[PET-OMat-S (machine-learned potential)] cubic zinc(II) sulfide, +1.5% uniaxial deformation along [001]: cell volume per atom = 20.3 A^3/atom; vs measured: unstrained ZnS (F-43m): volume = 19.84 Å³/atom (diffraction)
[PET-OMat-S (machine-learned potential)] Mo₃Ag [Pm-3m]: cell volume per atom = 15.9 A^3/atom
[DFT-LDA] NaInS₂ [R-3m]: cell volume per atom = 20.2 A^3/atom; vs measured: volume = 20.76 Å³/atom (diffraction)
[r²SCAN] NaTl-type LiCd [Fd-3m]: cell volume per atom = 18.6 A^3/atom
[PET-OMAD-S (machine-learned potential)] SnGeSi₄ [I-4m2], biaxially strained by +3% in the (001) plane: cell volume per atom = 23.1 A^3/atom
[GGA-PBE] NbIr [P4/mmm]: cell volume per atom = 16.1 A^3/atom; vs measured: volume = 15.68 Å³/atom (diffraction)
[r²SCAN] Ba2N [R-3m], +1.2% biaxial strain in the (0001) plane: cell volume per atom = 36.3 A^3/atom; vs measured: unstrained Ba2N (R-3m): volume = 35.03 Å³/atom (293 K, diffraction)
[r²SCAN] hcp zinc, +1.2% uniaxial deformation along [11-20] (remark: doubtful: the k-mesh, or the interpolation on it, may be too coarse): cell volume per atom = 14.3 A^3/atom; vs measured: unstrained Zn (P63/mmc): volume = 15.21 Å³/atom (diffraction)
[r²SCAN] IrO2 [P42/mnm], at 3 GPa: cell volume per atom = 10.5 A^3/atom; vs measured: IrO2 (P42/mnm) at ambient pressure: volume = 10.68 Å³/atom (diffraction)
[PET-OMAD-S (machine-learned potential)] LiBSiO₄ [I-4], biaxially strained by +1.6% in the (001) plane: cell volume per atom = 9.7 A^3/atom; vs measured: unstrained LiBSiO4 (I-4): volume = 9.29 Å³/atom (diffraction)
[GGA-PBEsol] AlB2-type zirconium diboride: cell volume per atom = 10.1 A^3/atom; vs measured: volume = 10.18 Å³/atom (diffraction)
[r²SCAN] TiSiC₂ [P3m1]: cell volume per atom = 11.7 A^3/atom
[revPBE] AlBNAs [R3m], biaxially strained by -1% in the (0001) plane: cell volume per atom = 12.6 A^3/atom
[r²SCAN] cubic perovskite CsHgF₃ [Pm-3m], at p = 2.5 GPa: cell volume per atom = 18.7 A^3/atom; vs measured: CsHgF3 (Pm-3m) at ambient pressure: volume = 19.09 Å³/atom (diffraction)
[SevenNet-l3i5 (machine-learned potential)] Cu (copper), biaxially strained by +1.5% in the (001) plane: cell volume per atom = 11.9 A^3/atom; vs measured: unstrained Cu (Fm-3m): volume = 11.81 Å³/atom (diffraction)
[DFT-LDA] Nb [Im-3m]: cell volume per atom = 17.2 A^3/atom; vs measured: volume = 18.07 Å³/atom (diffraction)
[DFT-LDA] CaAl2Si2-type BaMg₂As₂: cell volume per atom = 25.7 A^3/atom
[PET-OMAD-S (machine-learned potential)] GaAlN₂ [I-42d]: cell volume per atom = 10.9 A^3/atom
[r²SCAN] C15 LuAl₂: cell volume per atom = 19.0 A^3/atom
[r²SCAN] YB₆ (yttrium hexaboride) [Pm-3m], biaxially strained by +1.5% in the (001) plane: cell volume per atom = 10.0 A^3/atom
[r²SCAN] zinc-blende BeSe [F-43m], at 5 GPa: cell volume per atom = 16.3 A^3/atom
[WC] hcp titanium: cell volume per atom = 16.7 A^3/atom; vs measured: volume = 17.64 Å³/atom (diffraction)
[GGA-PBEsol] TiN (titanium mononitride): cell volume per atom = 9.3 A^3/atom; vs measured: volume = 9.51 Å³/atom (diffraction)
[LAK] ZnTe (zinc telluride), at p = 1.5 GPa: cell volume per atom = 29.4 A^3/atom; vs measured: ZnTe (F-43m) at ambient pressure: volume = 28.08 Å³/atom (diffraction)